{"formula": "platinum nickel germanide (PtNi3Ge4)", "sg": "P4/mmm", "xc": "RPBE", "mean atomic volume [Å³/atom]": 14}
{"formula": "Pb4AsTe2Br", "sg": "P-1", "case": "P-1 order", "xc": "DFT-PBE", "mean atomic volume [Å³/atom]": 34}
{"formula": "wurtzite gallium monophosphide", "sg": "P6_3mc", "case": "-0.8% biaxial strain in the (10-10) plane", "xc": "GFN1-xTB (tight binding)", "mean atomic volume [Å³/atom]": 22, "experiment": "unstrained GaP (F-43m): volume = 20.24 Å³/atom (diffraction)"}
{"formula": "tungsten molybdenum silicide (W2MoSi6)", "sg": "C222", "xc": "PET-OMAD-S (machine-learned potential)", "mean atomic volume [Å³/atom]": 13}
{"formula": "zirconium titanate", "sg": "Cmmm", "case": "+1% biaxial strain in the (001) plane", "xc": "DFT-PBEsol", "mean atomic volume [Å³/atom]": 12}
{"formula": "Sn3N4", "sg": "P31c", "xc": "DFT-PBEsol", "mean atomic volume [Å³/atom]": 17}
{"formula": "SnSi6Ge7", "sg": "C2", "xc": "GFN1-xTB (tight binding)", "mean atomic volume [Å³/atom]": 24}
{"formula": "magnesium zinc oxide (MgZnO2)", "sg": "P3m1", "case": "-0.8% uniaxial strain along [0001]", "xc": "MACE-MPA-0 (machine-learned potential)", "mean atomic volume [Å³/atom]": 12}
{"formula": "Hf3CN2", "sg": "C2/m", "case": "-1% biaxial strain in the (001) plane", "xc": "PET-MAD-S 1.6 (machine-learned potential)", "mean atomic volume [Å³/atom]": 12}
{"formula": "TeSe3", "sg": "P4/mmm", "case": "+0.8% uniaxial strain along [001]", "xc": "r²SCAN+D3(BJ)", "mean atomic volume [Å³/atom]": 24}
{"formula": "Fe3CoPt4Ni4 intermetallic", "sg": "Pmm2", "case": "-1% uniaxial strain along [100]", "xc": "DFT-PBE", "mean atomic volume [Å³/atom]": 13}
{"formula": "Nb3Mo3AgAl intermetallic", "sg": "Pmm2", "case": "+1.2% uniaxial strain along [010]", "xc": "PET-OMat-S (machine-learned potential)", "mean atomic volume [Å³/atom]": 17}